DFT results

Calculations on Mo_W in tetragonal WGeSi (I4mm, No. 107) (1 in 9) with GGA-PBE yield a lattice constant a of 3.286 Å, a c lattice constant of 8.084 Å, a doped-site bond distance d_avg, averaged over the 10 nearest neighbours of 2.681 Å and a ΔV/V (per-atom volumes) of -0.066 %.

With GGA-PBEsol, we obtain for the (11-20) surface of HfC (P63mc) (5.7 Å film) a specific surface energy of 2.12 J m⁻². In experiments on HfC (phase not stated), the mean surface energy is 1.825 J/m² (1773 K, multiphase equilibrium).

With vdW-DF-cx, we obtain for a two-dimensional crystal of trigonal Pt2SSe2Te (P3m1, No. 156) (1 layer) (remark: doubtful) an ionization potential (IP) of 4.79 eV.

Calculations on neutral V_Ti in hexagonal Ga3Ti2Hf3 (P63/mcm, No. 193) (32-atom cell, from the pure elements) with r2SCAN meta-GGA (remark: doubtful: it includes the strain energy of another functional's geometry) yield a defect formation energy of 3.42 eV.

With GW (G0W0 from PBEsol), we obtain for hexagonal TiO2 (P63/mmc, No. 194) a theoretical band-gap energy of 5.68 eV. Measurements on TiO2 (anatase, I41/amd) find a band gap of 3.23 eV.

With HSE06@PBE, we obtain for monoclinic HfZnO3 (C2/m, No. 12) a theoretical band-gap energy of 5.17 eV.

With GGA-PBE, we obtain for trigonal Nb6C5N (P-31m, No. 162) an average volume per atom of 11.3 Å^3/atom.

Calculations on cubic Zn2PdAu (Fm-3m, No. 225) with DFT-LDA yield a N(E) within ~0.2 eV of E_F of 0.308 states/eV per atom and an average v_F of 11.63 10⁵ m/s.

With GGA-PBEsol, we obtain for monoclinic GaInSc2Si4O14 (C2, No. 5) a formation energy from the elements of -2.82 eV atom⁻¹.

Calculations on YAlO3 (R-3c) with revPBE yield an average volume per atom of 10.6 Å^3/atom. Experimentally, YAlO3 (P63/mmc) has a volume of 12.34 Å³/atom (diffraction).

With GGA-PBE, we obtain for TiPtSiGe (Pmc21) a formation energy from the elements of -0.49 eV atom⁻¹.

Calculations on orthorhombic CuNi2Ir(110) (Pmmm, No. 47) (4.2 Å film) with GGA-PBE yield a work function φ of 5.11 eV.

With GGA-PBE, we obtain for neutral Li_i in tetragonal TiZrHfGeO8 (I-4, No. 82) (24-atom cell) a net spin magnetic moment per cell of 1 μB and a maximum spin magnetic moment on a single atom of 0.391 μB.

With GGA-PBE, we obtain for orthorhombic ordered W0.5Mo0.5Si2 (Cmmm, No. 65) an average volume per atom of 13.6 Å^3/atom.

Calculations on cubic ZrGe(001) (Fm-3m, No. 225) (10.8 Å film) with GGA-PBE yield a N(E) within ~0.2 eV of E_F of 0.228 states/eV per atom.

Calculations on a neutral S vacancy (next to 2 Pd and 1 Pt) in PtPdTe2S2 (Pm) (24-atom cell, from the pure elements) with MACE-MPA-0 (machine-learned potential) (remark: doubtful: it includes the strain energy of another functional's geometry) yield a defect formation energy of 0.57 eV.

With PBE+D3(BJ), we obtain for rock-salt SnAs (Fm-3m) a VRH Poisson's ratio of 0.265, a polycrystalline longitudinal elastic wave velocity v_l of 4.261 km/s, a transverse wave speed c_T in a polycrystalline solid of 2.410 km/s and a Debye characteristic temperature from elastic data of 277.2 K. Measurements on it find a Debye temperature of 204 K (single crystal, calorimetric, T^3 term of low-temperature specific heat).

Calculations on tetragonal ZnMg2O3(001) (I4/mmm, No. 139) (12.7 Å film) with GGA-PBE yield an ionization potential (IP) of 4.46 eV.

With r²SCAN+D3(BJ)-ATM, we obtain for a two-dimensional crystal of monoclinic ordered Cd0.5Mg0.5Cl2 (C2/m, No. 12) (5 layers) (remark: doubtful) a directional harmonic mean hole mass ⟨1/m_h*⟩⁻¹ of 1.827 m_e.

Calculations on rocksalt SnSe(110) (8.4 Å film) with GGA-PBE yield an ionization potential (IP) of 4.48 eV. When SnSe (orthorhombic (GeS-type, Pnma)) is measured, the ionisation energy is 4.92 eV ((100) face, XPS secondary cut-off).

Calculations on rhombohedral Zn2HgMg2Te5 (R3m, No. 160) with GGA-PBE yield a lattice constant a of 4.524 Å, a c lattice constant of 55.71 Å, a crystal density of 5.135 g/cm³, a nearest-neighbor distance averaged over all atoms of 2.745 Å and a shortest interatomic distance d_min of 2.680 Å.

With GGA-PBE, we obtain for neutral O_i in Cu3Au-type Zn3Mn (32-atom cell, Mn-rich) (remark: not the ground state) a defect formation energy of -1.22 eV.

Calculations on orthorhombic Ni3Ru(100) (Pmmn, No. 59) (4.1 Å film) with GGA-PBEsol yield a specific surface energy of 2.32 J m⁻².

Calculations on N_C (site 2 of 2) in 4H-SiC (1 in 16) with DFT-LDA (remark: doubtful: it includes the strain energy of another functional's geometry) yield an energy of substitution of -0.70 eV.

Calculations on monoclinic GaInZn2Sc2O8 (Cm, No. 8) with r2SCAN meta-GGA yield an electron effective mass of 0.29 m_e.

Calculations on the (10-10) surface of wurtzite GaSb (P63mc) (11.4 Å film) with MACE-MPA-0+D3(BJ) (machine-learned potential) yield a specific surface energy of 0.59 J m⁻².

With PW91, we obtain for trigonal AlGa2Sb3(11-20) (P3m1, No. 156) (8.8 Å film) an ionization potential (IP) of 4.54 eV.

With AM05, we obtain for Ti4PdPt3SnSi3 (R3m) an electron effective mass of 0.59 m_e.

With GGA-PBEsol, we obtain for hexagonal ZnTe(10-10) (P63mc, No. 186) (3.7 Å film) an electron affinity of 3.17 eV. Measurements on ZnTe (zincblende, F-43m) find an electron affinity of 3.53 eV (300 K).

Calculations on the (11-20) surface of CsRbClI (R3m) (5.1 Å film) with HSE06 hybrid DFT yield a theoretical direct gap E_g,dir of 4.665 eV.

Calculations on tetragonal ordered Hf0.5Zr0.5O2(110) (I41/a, No. 88) (3.6 Å film) with GGA-PBEsol yield a theoretical band-gap energy of 3.65 eV.

Calculations on monoclinic AlInO3(001) (C2/m, No. 12) (5.9 Å film) with MACE-MPA-0 (machine-learned potential) yield a specific surface energy of 1.12 J m⁻².